Within r2SCAN meta-GGA, Mg3AlSi8 [#166] (remark: doubtful: the cell and its end members may not have kept one structure) is found to have a ΔH_mix relative to MgSi2 (R-3m) and AlSi2 (R-3m) of 8.749 meV/atom.
Within MEAM (force field), the (1 0 0) surface of PtNi6 [#12] (5.0 Å film) is found to have a specific surface energy of 1.74 J m⁻².
The (11-20) surface of KTiPBr [#160] (3.8 Å film) was studied in DFT (PBEsol), where its largest atomic spin magnetic moment equals 0.706 μ_B.
Within DFT (PBE), the (1 0 0) surface of PdNiGe2 [#31] (5.2 Å film) (remark: doubtful: it includes the strain energy of another functional's geometry) is found to have a specific surface energy of 1.16 J m⁻².
Within vdW-DF-cx, a 2D slab of Sb4AsTe4Br [#8] (2 layers) is found to have a calculated bandgap energy of 0.34 eV.
The (0 0 1) surface of LiAgF4 [#14] (4.0 Å film) was studied in r2SCAN meta-GGA, where its conduction band minimum below the vacuum level equals 6.60 eV.
The (10-10) surface of ZrTaC2 [#166] (5.6 Å film) was studied in DFT (PBE), where its density of states within about 0.2 eV of the Fermi energy equals 0.547 states/eV per atom.
Within PBE+D3(BJ), Ge on the Al site (GeAl) in ordered AlAs0.5P0.5 [#115] (1 in 16) (remark: doubtful: the moment doesn't fit the electron count, so bands are partly filled on this k-mesh) is found to have a calculated widest band gap in the vicinity of the Fermi level of 1.135 eV and a calculated highest occupied to lowest unoccupied eigenvalue gap of 0.000 eV.
Within MACE-MPA-0+D3(BJ) (machine-learned potential), Ca2TiSiO6 [P4/mmm] is found to have a volume of 10.4 Å³/atom. Experimentally, Ca2TiSiO6 (Fm-3m) has a volume of 10.17 Å³/atom (diffraction).
Within DFT-LDA, the (0 0 1) surface of pyrite-type platinum diantimonide [#205] (9.8 Å film) is found to have an E_vac − E_F of 4.90 eV.
Within MS2, neutral F at an interstitial site (F_i) in AlGaB4N6 [#6] (24-atom cell, from the pure elements) (remark: doubtful: it includes the strain energy of another functional's geometry) is found to have an energy of formation of 3.08 eV.
Within HSE06@PBE, CdZn2S3 [#119] is found to have a calculated E_g (direct) of 2.559 eV.
Within PBE+D3(BJ), hafnium nitride bromide (HfNBr) [#59] is found to have a volume of 21.1 Å³/atom. When HfNBr (Pmmn) is measured, the volume is 21.12 Å³/atom (diffraction).
L12 Fe3Ni [Pm-3m] was studied in DFT (PBE), where its density of states within about 0.2 eV of the Fermi energy equals 1.354 states/eV per atom, its electron spin polarization in an energy window around E_F equals 1.03 % and its largest atomic spin magnetic moment equals 2.094 μ_B.
B2 AuZn [#221] was studied in DFT (PBE), where its density of states within about 0.4 eV of the Fermi energy equals 0.239 states/eV per atom.
A 2D slab of ordered In0.5Ga0.5Se [#186] (3 layers) was studied in r2SCAN+D4 (remark: doubtful), where its ionization energy equals 6.01 eV.
The (100) surface of CoNi3 [I4/mmm] (5.2 Å film) was studied in DFT (PBEsol), where its mean nearest-neighbour (NN) spacing equals 2.411 angstrom, its separation of the film's two opposite outermost atomic planes equals 3.394 angstrom and its minimum interatomic distance equals 2.408 angstrom.
A neutral vacant Cl site (VCl) in rock-salt lithium chloride [#225] (32-atom cell) was studied in HSE06 hybrid DFT, where its calculated widest band gap in the vicinity of the Fermi level equals 4.646 eV, its calculated highest occupied to lowest unoccupied eigenvalue gap equals 1.617 eV, its total spin moment per cell equals 1 μ_B and its largest atomic spin magnetic moment equals 0.018 μ_B. Experimentally, undoped LiCl (rock salt, Fm-3m) has a band gap of 9.4 eV (mostly low-temperature values).
A (0001)-cut slab of cobalt (Co) (about 10 Å thick, with Al for the outermost Co) was studied in DFT (PBE), where its magnetic moment per atom equals 0.86 Bohr magnetons per atom.
The (0 1 0) surface of monoclinic zirconium oxide [#14] (5.2 Å film) was studied in HSE06@PBE, where its calculated bandgap energy equals 3.69 eV. Experimentally, bulk ZrO2 (P21/c) has a band gap of 5.5 eV.
Within DFT (PBEsol), the (1 0 0) surface of TaPtSi2 [#31] (5.2 Å film) is found to have a mean nearest-neighbour (NN) spacing of 2.450 angstrom, a separation of the film's two opposite outermost atomic planes of 3.844 angstrom and a minimum interatomic distance of 2.350 angstrom.
A 2D slab of MnP2SnS6 was studied in DFT (PBE), where its conduction band minimum below the vacuum level equals 4.29 eV.
The (10-10) surface of ordered Mg0.5Zn0.5Se [#186] (7.1 Å film) was studied in HSE06 hybrid DFT, where its calculated bandgap energy equals 2.62 eV.
Within DFT (PBEsol), the (11-20) surface of In2NAs [#156] (7.7 Å film) is found to have an ionization energy of 4.95 eV.
Within r2SCAN meta-GGA, Na4SeSO8 [F222] (remark: doubtful) is found to have a hole effective mass (harmonic mean over directions) of 5.098 m0.
The (11-20) surface of HgZnSeTe [#160] (8.8 Å film) was studied in DFT (PBE), where its ionization energy equals 5.31 eV.
Within DFT (PBEsol), a neutral La vacancy in hexagonal La2O3 [P-3m1] (30-atom cell, O-rich) is found to have an energy of formation of 3.97 eV.
Within optB88-vdW, a neutral Bi-on-Mn antisite defect (BiMn) in KMnBi [#129] (24-atom cell, from the pure elements) (remark: doubtful: it includes the strain energy of another functional's geometry) is found to have an energy of formation of 0.53 eV.
Al5P2As3 [R3m] was studied in DFT (PBEsol), where its calculated widest band gap in the vicinity of the Fermi level equals 1.249 eV and its calculated highest occupied to lowest unoccupied eigenvalue gap equals 1.249 eV.
C14 Laves phase TiFe2 was studied in DFT (PBE) (remark: doubtful), where its density of states within about 0.4 eV of the Fermi energy equals 1.136 states/eV per atom, its electron spin polarization in an energy window around E_F equals -8.34 % and its largest atomic spin magnetic moment equals 1.671 μ_B. Experiment gives TiFe2 (P63/mmc) an ordered moment of 1.4 μB (for Fe, the largest, on the 6h site, at 4 K).
tellurium (Te) [#123] was studied in rev-vdW-DF2, where its density of states within about 0.4 eV of the Fermi energy equals 0.599 states/eV per atom.
Si on the C site (SiC) (site 4 of 4) in Ta6NbC7 [#166] (14.3% Si) was studied in r2SCAN meta-GGA, where its density of states within about 0.4 eV of the Fermi energy equals 0.402 states/eV per atom.